Calculations on wurtzite magnesium telluride (space group #186) with HSE06 hybrid DFT yield a computed band gap of 3.3 eV. As measured, MgTe (P63mc) has a band gap of 3.49 eV (β, wurtzite, direct).
Calculations on BiLi₂Cs (space group #59) with HLE17 yield a computed band gap of 1.3 eV.
With WC, we obtain for PtTe₅ (space group #10) a computed band gap of 0.0 eV.
With r2SCAN meta-GGA, we obtain for Ti₅WC₆ (space group #187) a computed band gap of 0.0 eV.
Calculations on Cs2TiCl6 (space group Fm-3m) with HSE06 hybrid DFT yield a computed band gap of 3.6 eV. When Cs2TiCl6 (Fm-3m) is measured, the optical gap is 2.54 eV (film, optical absorption onset).
With DFT-LDA, we obtain for Ti2HfZn (space group I4/mmm) a computed band gap of 0.0 eV.
Calculations on BiBa₄Te₂I (space group #139) with HSE06 hybrid DFT yield a computed band gap of 1.1 eV.
Calculations on Al₃ZnY₂ (space group #156) with HSE06 hybrid DFT yield a computed band gap of 0.0 eV.
With HSE12, we obtain for CdPb₃Se₄ (space group #12) a computed band gap of 1.4 eV.
Calculations on wurtzite GaN (space group P63mc) with GGA-PBEsol yield a computed band gap of 1.9 eV. In the lab, it shows a band gap of 3.4 eV (wurtzite, at Γ).
Calculations on AlGa₂InO₆ (space group #148) ((0001) in-plane biaxial strain of +1.5%, no out-of-plane cell relaxation) with HLE16 yield a computed band gap of 3.3 eV.
With GGA-PBEsol, we obtain for Cu₅Co (space group #123) (under uniaxial strain of +2.25% in the [001] direction, other dimensions fixed) a computed band gap of 0.0 eV.
Calculations on Ba2IrCu (space group R3m) (+1.5% biaxial strain in the (0001) plane, other dimensions held) with r2SCAN meta-GGA yield a computed band gap of 0.0 eV.
With HSE06 hybrid DFT, we obtain for Sn₃Ga₃Au₂CuZr₃ (space group #2) a computed band gap of 0.0 eV.
With HISS, we obtain for Nb2Mn3Ge (space group R-3m) a computed band gap of 0.0 eV.
With HSE06 hybrid DFT, we obtain for Mg₆SiAl (space group #123) a computed band gap of 0.0 eV.